formula  space group  system  theory  remark  volume per atom [Å3/atom]  measured
Ta3NbMo2  P4/mmm  -  TM  -  17.0  -
HfZrMoTiO8  P222  -0.8% uniaxial strain along [010]  MACE-MPA-0+D3(BJ) (machine-learned potential)  -  10.8  -
Mo3Al4  I4/mmm  -  r2SCAN+rVV10  -  15.1  -
Ca2Cd3Cu2  C2/m  -  DFT-r2SCAN  -  21.7  -
Sr3SnTe4  Pmm2  uniaxial strain ε = +1% along [001]  DFT-PBEsol  -  35.3  -
triclinic Ag2Mo2O7  -  ε_biax = +2% in the (100) plane  DFT-r2SCAN  doubtful: the cell isn't fully relaxed  13.8  unstrained Ag2Mo2O7 (P-1): volume = 13.37 Å³/atom (diffraction)
PdAuBi2  P-3m1  at 2 GPa  DFT-PBEsol  -  23.1  -
LuCoGa5  P4/mmm  -1.6% uniaxial strain along [110]  DFT-PBEsol  -  16.1  -
Ga2AlN2P  Imm2  -  SCAN+rVV10  -  13.6  -
Ca2Pd4As3Sb  P-4m2  -  PET-OMat-S (machine-learned potential)  -  20.3  -
PbTi2HfO6  Fm-3m  under an applied pressure of 8 GPa  SevenNet-0 (machine-learned potential)  -  11.5  -
In4CuO7  C2/m  under an applied pressure of 4 GPa  PET-OMat-S (machine-learned potential)  -  13.6  -
D022-MgAl3  -  -  DFT-HSE06  -  17.6  -
GdYP2  R-3m  +1.2% biaxial strain in the (0001) plane  DFT-PBEsol  -  22.6  -
ZrMo2SiC4  P3m1  -  DFT-r2SCAN  -  12.9  -
MnAl2Ge  Cmcm  no spin  DFT-r2SCAN  -  14.4  -
LaYCu2O4  P-3m1  -  SCAN  -  16.6  -
InBi4Se7  P-3m1  -  r2SCAN+D3(BJ)  -  28.3  -
Ba2Ru3O8  C2/m  ε_biax = -1.2% in the (001) plane  DFT-r2SCAN  -  14.6  -
Zr4Ir4Si3Ge  Pm  -  DFT-PBEsol  -  16.0  -
CoNi2Ge  P4/mmm  -  DFT-PBEsol  -  10.9  -
Ga3B3As4Sb2  P3m1  -  DFT-PBEsol  doubtful: two programs disagree under PBEsol  19.6  -
Pt8SeS7  P1  +0.8% uniaxial strain along [010]  DFT-r2SCAN  -  17.6  -
UWN4  P4/mmm  +1% biaxial strain in the (001) plane  SG4  -  10.8  -
Co4Ni5In  P4/mmm  -  MACE-MPA-0 (machine-learned potential)  -  11.9  -
KSeO4  P-1  -  optB88-vdW  doubtful: it relaxed to a cell whose proportions differ from the given one's by over 8%  16.1  -
VNi  Pm-3m  -  HSE12  -  13.0  -
Ti4Ir2Si3Ge  Amm2  -  HSEsol  -  14.4  -
ilmenite-type CuVO3  R-3  -  DFT-PBEsol  -  9.7  -
MnPt3  P4/mmm  ε_biax = +1.6% in the (001) plane  DFT-PBEsol  -  14.6  unstrained MnPt3 (Pm-3m): volume = 14.83 Å³/atom (diffraction)
PbTeWO6  P3  -  WC  -  14.9  -
La2LuNiAl3Ge2  Amm2  uniaxial strain ε = +1% along [010]  DFT-PBEsol  -  20.3  -